First-principles data

## HgRaSTe in Cmc21, no. 36
hybrid DFT (HSE06) results
calculated energy band gap: 1.3 eV

## potassium cyanide (KCN) in Pmmn, no. 59
hybrid DFT (HSE06) results
calculated energy band gap: 6.9 eV

## As2CaGa2 in R-3m, no. 166
GW (G0W0 from r²SCAN) results
calculated energy band gap: 0.6 eV

## pyrochlore sodium metaantimonate
DFT (r2SCAN) results
calculated energy band gap: 2.5 eV
lab value: NaSbO3 (ilmenite, R-3): band gap 3.6 eV

## GeMg3Ru2 in Fd-3m, no. 227
DFT (r2SCAN) results
calculated energy band gap: 0.0 eV

## BaF2O2Zr in Cmc21, no. 36
GW (G0W0 from r²SCAN) results
calculated energy band gap: 6.6 eV

## antimonyl iodide (SbOI) in P21, no. 4
hybrid DFT (HSE06) results
calculated energy band gap: 2.3 eV

## F6Li3Lu in C2, no. 5
hybrid DFT (HSE06) results
calculated energy band gap: 9.4 eV

## CaGeP2S6 in P21, start: r²SCAN
GW (G0W0 from r²SCAN) results
calculated energy band gap: 3.4 eV

## H3Hg4Sc in P3m1, no. 156
r²SCAN+rVV10 results
calculated energy band gap: 0.0 eV

## Y3Ni in Cmcm
DFT (r2SCAN) results
calculated energy band gap: 0.0 eV
lab value: Y3Ni (Pnma): band gap 0 eV (metallic, no gap)

## GeLi2O6Te in R3, no. 146
hybrid DFT (HSE06) results
calculated energy band gap: 5.3 eV
lab value: band gap 4.65 eV (powder, diffuse reflectance)

## HgCdGeSe4 in I-4
r²SCAN+rVV10 results
calculated energy band gap: 1.0 eV

## P2RbRh2 in I4/mmm, no. 139
r²SCAN+rVV10 results
calculated energy band gap: 0.0 eV

## CrLi2O3 in Immm, no. 71
hybrid DFT (HSE06) results
calculated energy band gap: 1.0 eV

## In3ICl2 in P21/m
r²SCAN+rVV10 results
calculated energy band gap: 1.2 eV

## arsenic(III) oxychloride (AsOCl) in P21, no. 4
hybrid DFT (HSE06) results
calculated energy band gap: 3.9 eV

## LaAuGe in P63mc
r²SCAN+rVV10 results
calculated energy band gap: 0.0 eV

## CsCo2TaSe6 in Cm
hybrid DFT (HSE06) results
calculated energy band gap: 1.0 eV

## germylpotassium (KGeH3) in Cm, no. 8
G0W0 with spin-orbit coupling results
calculated energy band gap: 4.8 eV

## KCd(NO2)3 in R3
hybrid DFT (HSE06) results
calculated energy band gap: 4.1 eV

## Tl2Zr(BO3)2 in R-3m, start: r²SCAN
GW (G0W0 from r²SCAN) results
calculated energy band gap: 5.2 eV

## Li8O6Th in R-3, no. 148
hybrid DFT (HSE06) results
calculated energy band gap: 6.0 eV

## BeCs2S4Si in C2, no. 5
DD-r²SCANH with spin-orbit coupling results
calculated energy band gap: 5.8 eV

## As3KMg4 in R-3m, no. 166
DFT (PBE) results
calculated energy band gap: 0.7 eV

## As4CuInSi4 in P2/c, no. 13
hybrid DFT (HSE06) results
calculated energy band gap: 0.0 eV

## AsNaSn in P63mc, no. 186
hybrid DFT (HSE06) results
calculated energy band gap: 0.6 eV
lab value: band gap 0.65 eV (powder, diffuse reflectance)

## IrBiAs in P21/c
hybrid DFT (HSE06) results
calculated energy band gap: 0.4 eV

## CaP2Zn2 in P-3m1, no. 164
G0W0 with spin-orbit coupling results
calculated energy band gap: 1.7 eV

## tungsten sulfide selenide (WSeS) in P-6m2, no. 187
hybrid DFT (HSE06) results
calculated energy band gap: 1.2 eV
lab value: WSeS (P3m1): optical gap 1.89 eV (film, 1 layer, 4 K, reflectance contrast and photoluminescence)

## PdRu2Zr3 in Cmmm, no. 65
DFT (PBE) results
calculated energy band gap: 0.0 eV

## rhombohedral lanthanum oxide fluoride
DD-r²SCANH with spin-orbit coupling results
calculated energy band gap: 7.2 eV